[DFT-PBEsol] SnGe7 (Amm2), -1% uniaxial strain along [100]: longest Sn–neighbour distance in the first coordination sphere = 2.596 Å, average transverse strain = 0.262 %
[HSE06@PBE] WMo3S8 (Pmm2): calculated minimum direct band gap = 2.010 eV
[DFT (LDA)] Li2NbBiO6 (R3): θD from the mean sound velocity = 347.8 K
[DFT-PBEsol] LaRu3As2 (P6/mmm), +0.8% (0001) biaxial strain (remark: doubtful): E(ε) − E(0) = 1.616 meV atom⁻¹
[PET-OMat-S (machine-learned potential)] BaS (P63/mmc), [1-100] axis strained uniaxially by +1.6%: atomic volume = 34.1 Å³ per atom [experimental value: unstrained BaS (Fm-3m): volume 32.58 Å³/atom (diffraction)]
[CHGNet 0.3.0 (machine-learned potential)] Cs2AgBiCl6 double perovskite, -2.4% (111) biaxial strain: E(ε) − E(0) = 2.055 meV atom⁻¹, average in-plane normal stress (+ tensile, − compressive) = -0.443 GPa
[MACE-MPA-0 (machine-learned potential)] K2Zn6O7 (P42/mnm), -1.6% (001) biaxial strain: atomic volume = 13.6 Å³ per atom [experimental value: unstrained K2Zn6O7 (P42nm): volume 13.20 Å³/atom (diffraction)]
[TPSS] CsRbH2 (P4/mmm): calculated minimum direct band gap = 2.644 eV
[revPBE] wurtzite InP (P63mc), +1.5% uniaxial strain along [0001]: electron band mass = 0.03 m_0 [experimental value: InP (P63mc): electron mass 0.078 m_e (nanostructure, along c, magneto-photoluminescence up to 29 T)]
[rev-vdW-DF2] Ge2BiSb3Te8 (Pm): formation enthalpy = -0.12 eV per atom
[DFT-PBEsol] BaPb (Cmcm): a = 5.308 Å, lattice parameter b = 12.67 Å, cell parameter along the c axis = 4.793 Å, density = 7.099 g cm⁻³, nearest-neighbor distance averaged over all atoms = 3.376 Å, minimum distance from Pb to its nearest neighbors = 3.106 Å [experimental value: a = 5.29, b = 12.6, c = 4.78 Å (on the paper's own axes)]
[DFT-PBE] CdSnO3 (R32), [1-100] axis strained uniaxially by +2.25%: electron band mass = 0.15 m_0
[DFT-PBEsol] CoBrCl, 2D sheet: WF = 5.81 eV
[Stillinger-Weber (force field)] ZnHgS2 (P-4m2), uniaxial strain ∥ [100]: +1.5%, transverse dimensions constant: E(ε) − E(0) = 1.931 meV atom⁻¹, σ_uniaxial (tensile > 0) = 1.834 GPa
[DFT-PBEsol] PtCo2Si6 (P-3m1): N(E) within ~0.2 eV of EF = 0.256 states/eV per atom
[DFT-PBE] Ba2TiRuO6 (P4/mmm), -1.5% biaxial strain in the (001) plane: atomic volume = 12.8 Å³ per atom
[PBE+D3(BJ)] In3Al2As3P2 (R3m): calculated minimum direct band gap = 0.558 eV
[DFT (LDA)] Pt2Ni3Ge2Si3 (P3m1): N(E) within ~0.2 eV of EF = 0.458 states/eV per atom
[MACE-MPA-0+D3(BJ) (machine-learned potential)] ZrSiS (P4/nmm), ε_biax = +2.4% in the (001) plane, all other strains zero: E(ε) − E(0) = 23.91 meV atom⁻¹, average in-plane normal stress (+ tensile, − compressive) = 9.280 GPa
[BLYP] Ag2CuBi (P3m1) (remark: doubtful: it includes the strain energy of another functional's geometry): formation enthalpy = 0.27 eV per atom
[optB88-vdW] SnGe3O8 (P2), [001] axis strained uniaxially by +2%: calculated minimum direct band gap = 0.949 eV
[vdW-DF-cx] CO2 (P42/mnm) (remark: doubtful: it includes the strain energy of another functional's geometry): ΔE relative to P6222 = 720.6 meV atom⁻¹
[PET-OMat-S (machine-learned potential)] Co2GeS2Se (P21): frequency of the lowest Γ-point optical mode (negative values denote imaginary frequencies) = 132.8 cm^-1
[GFN1-xTB (tight binding)] rock salt AgCl (Fm-3m), +1.5% [001]/[110] shear strain: electron band mass = 0.74 m_0 [experimental value: unstrained AgCl (Fm-3m): electron mass 0.43 m_e (polaron mass, cyclotron resonance)]